Calculated properties

tetragonal Pb2ZrHfO6 in P4mm / LDA / average volume per atom 14 Å³ per atom
orthorhombic Gd3ReO7 in Cmcm / PBE+U / average volume per atom 14 Å³ per atom [experiment: volume = 13.27 Å³/atom (diffraction)]
monoclinic Ti2AgCu3Al2 in Pm, (010) in-plane biaxial strain of -4.5% / PET-OMat-S (machine-learned potential) / average volume per atom 14 Å³ per atom
orthorhombic HfGeO4 in Cmmm, (001) in-plane biaxial strain of -1.5% / SevenNet-l3i5 (machine-learned potential) / average volume per atom 11 Å³ per atom [experiment: unstrained HfGeO4 (I41/a): volume = 10.34 Å³/atom (diffraction)]
hexagonal B2NP in P-6m2 / LDA+SOC / average volume per atom 12 Å³ per atom
tetragonal Ti2CN in P4/mmm / GFN1-xTB (tight binding) / average volume per atom 10 Å³ per atom
tetragonal CaMgF4 in P4/mmm / PET-MAD-S 1.6 (machine-learned potential) / average volume per atom 12 Å³ per atom
W2Mo2S3Te5 in Pm, -1.5% uniaxial strain along [100] / PBE+D3(BJ) / average volume per atom 22 Å³ per atom
monoclinic ordered SnS1.5Se0.5 in Cm, (100) in-plane biaxial strain of +1.5% / r²SCAN+D3(BJ) / average volume per atom 24 Å³ per atom
cubic CsSnBr3 in Pm-3m / r2SCAN / average volume per atom 40 Å³ per atom
hexagonal Gd3Ge2Si3 in P-62c / PBE+U / average volume per atom 21 Å³ per atom
rutile WO2 in P42/mnm / PBE / average volume per atom 11 Å³ per atom [experiment: WO2 (P21/c): volume = 11.09 Å³/atom (diffraction)]
cubic LaAlO3 / PBE+D4+SOC / average volume per atom 11 Å³ per atom [experiment: volume = 11.11 Å³/atom (diffraction)]
hexagonal ordered Mo0.5W0.5N in P-6m2, (0001) in-plane biaxial strain of +1% / PBEsol / average volume per atom 10 Å³ per atom
hexagonal IrRhCu6 in P-6m2, (0001) in-plane biaxial strain of +0.8% / PET-OMat-S (machine-learned potential) / average volume per atom 13 Å³ per atom
cubic CdSc2O4 in Fd-3m / PW91 / average volume per atom 13 Å³ per atom